AlNbO4 in F-43m by B1WC (remark: without LO-TO splitting) → maximum zone-center phonon frequency (no LO-TO splitting) 1061 cm^-1
ordered Sn0.25Si0.75 in P-3m1, on the lattice of GeSi3 by PET-OMAD-S (machine-learned potential) (remark: without LO-TO splitting) → maximum zone-center phonon frequency (no LO-TO splitting) 526 cm^-1
CsHNaP in P3m1 by r²SCAN (remark: without LO-TO splitting) → maximum zone-center phonon frequency (no LO-TO splitting) 2241 cm^-1
As2Nb in C2/m, +3% biaxial strain in the (100) plane, other dimensions held by PET-OMat-S (machine-learned potential) (remark: without LO-TO splitting) → maximum zone-center phonon frequency (no LO-TO splitting) 241 cm^-1; vs experiment: unstrained As2Nb (monoclinic, C2/m): highest zone-centre phonon = 300 cm⁻¹ (single crystal, 10 K, polarized Raman scattering)
SnSiS4 in I-4 by r²SCAN (remark: without LO-TO splitting) → maximum zone-center phonon frequency (no LO-TO splitting) 528 cm^-1
BaFNaS in P4/nmm, +3.6% uniaxial strain along [001] by r²SCAN (remark: without LO-TO splitting) → maximum zone-center phonon frequency (no LO-TO splitting) 320 cm^-1
NiAgGaAl in F-43m by SevenNet-l3i5 (machine-learned potential) (remark: without LO-TO splitting) → maximum zone-center phonon frequency (no LO-TO splitting) 250 cm^-1
AlCu2Ni2 in I4/mmm by PET-OMat-S (machine-learned potential) (remark: without LO-TO splitting) → maximum zone-center phonon frequency (no LO-TO splitting) 327 cm^-1